DFT results

1. hexagonal GaP: SevenNet-l3i5 (machine-learned potential) volume 21 Å³ per atom [experiment: GaP (F-43m): volume 20.24 Å³/atom (diffraction)]